Computed values

| crystal | symmetry | method | result | experimental value |
|---|---|---|---|---|
| rhombohedral K3(CO3)F | R-3c | hybrid DFT (HSE06) | calculated direct band gap 5.87 eV | - |
| rhombohedral Na3CoH6 | R-3 | hybrid DFT (HSE06) | calculated direct band gap 4.44 eV | - |
| cubic MgCuAs | F-43m | hybrid DFT (HSE06) | calculated direct band gap 0.14 eV | - |
| Ca2ZnWO6 | P21/c | hybrid DFT (HSE06) | calculated direct band gap 4.69 eV | - |
| orthorhombic Li3TiS3Br | Pmm2 | r2SCAN+rVV10 | calculated direct band gap 1.34 eV | - |
| Al4Te3SBr4 | P1 | hybrid DFT (HSE06) | calculated direct band gap 4.12 eV | - |
| tetragonal Ba2NF | I41/amd | hybrid DFT (HSE06) | calculated direct band gap 1.21 eV | - |
| LiGaF3 | P-1 | DFT (r2SCAN) | calculated direct band gap 5.75 eV | - |
| trigonal Li2MnN2 | P-3m1 | hybrid DFT (HSE06) | calculated direct band gap 2.57 eV | - |
| orthorhombic TiGeO4 | Cmcm | hybrid DFT (HSE06) | calculated direct band gap 3.36 eV | - |
| BeB2O4 | R-3 | hybrid DFT (HSE06) | calculated direct band gap 9.61 eV | - |
| monoclinic lanthanum orthoniobate | - | r2SCAN+rVV10 | calculated direct band gap 4.36 eV | band gap 4.35 eV (monoclinic fergusonite, powder, UV-vis diffuse reflectance) |
| rhombohedral Cs4ZnP2 | R-3m | hybrid DFT (HSE06) | calculated direct band gap 1.95 eV | - |
| rhombohedral LuInF6 | R-3 | hybrid DFT (HSE06) | calculated direct band gap 8.13 eV | - |
| triclinic Rb2InAlF6 | P-1 | hybrid DFT (HSE06) | calculated direct band gap 5.37 eV | - |
| hexagonal TlInSeS | P63/mmc | hybrid DFT (HSE06) | calculated direct band gap 1.51 eV | - |
| tetragonal YCuO2 | P4/nmm | DFT (r2SCAN) | calculated direct band gap 0.18 eV | - |
| tetragonal PtSe | P42/mmc | hybrid DFT (HSE06) | calculated direct band gap 1.26 eV | - |
| hexagonal molybdenum(IV) selenide | P63/mmc | HSE06+D3 | calculated direct band gap 2.06 eV; theoretical density 7.38 g cm⁻³; E_hull (compound itself excluded from the hull) 11 meV per atom | smallest direct gap 1.55 eV (single crystal, 300 K, A exciton transition energy, exciton binding not added, piezoreflectance), density 6.9 g/cm³ (hexagonal, 298 K) |
| Rb2HgSnS4 | I-42m | DFT (r2SCAN) | calculated direct band gap 2.33 eV | - |
| monoclinic stannous monofluorophosphate | P21/c | hybrid DFT (HSE06) | calculated direct band gap 4.45 eV | - |
| TlSbS2 | R3 | hybrid DFT (HSE06) | calculated direct band gap 1.35 eV | TlSbS2 (P-1): smallest direct gap 1.69 eV (300 K, reflectivity) |
| LiAl(BF4)F3 | R3 | hybrid DFT (HSE06) | calculated direct band gap 9.11 eV | - |
| monoclinic IBr2Cl | P21/m | hybrid DFT (HSE06) | calculated direct band gap 2.43 eV | - |
| CaBe2P2 | P-3m1 | DFT (r2SCAN) | calculated direct band gap 1.80 eV | - |
| rhombohedral Na3HSe2 | R3c | hybrid DFT (HSE06) | calculated direct band gap 2.87 eV | - |
| monoclinic NaAsS2 | C2/c | hybrid DFT (HSE06) | calculated direct band gap 2.07 eV | NaAsS2 (P21/c): band gap 2.23 eV |
| tetragonal CsNbMoO6 | P41 | hybrid DFT (HSE06) | calculated direct band gap 4.16 eV | - |
| rhombohedral LiCuF2 | R-3m | hybrid DFT (HSE06) | calculated direct band gap 4.61 eV | - |
| half-Heusler HfPtSn | - | hybrid DFT (HSE06) | calculated direct band gap 2.47 eV | - |
| Hg3(BO3)2 | R-3c | hybrid DFT (HSE06) | calculated direct band gap 4.16 eV | - |
| monoclinic iodine dioxide fluoride | Cc | hybrid DFT (HSE06) | calculated direct band gap 4.18 eV | - |